Q: What does r²SCAN+rVV10 give for intermetallic SmMgTl [P-62m]?
A: The atomic volume is 25.9 Å³/atom.
Experiment gives SmMgTl (P-62m) a volume of 25.92 Å³/atom (diffraction).

Task: estimate the r2SCAN meta-GGA result for Ga2Si2O7 [P21/c].
Answer: atomic volume 10.9 Å³/atom

Q: What does r2SCAN meta-GGA give for Ba6Y2Ga4O15 (barium yttrium gallium oxide) [P2/c]?
A: The atomic volume is 16.3 Å³/atom.

Task: estimate the r²SCAN+rVV10 result for Mg4O3(OH)2 [P-3m1].
Answer: atomic volume 8.5 Å³/atom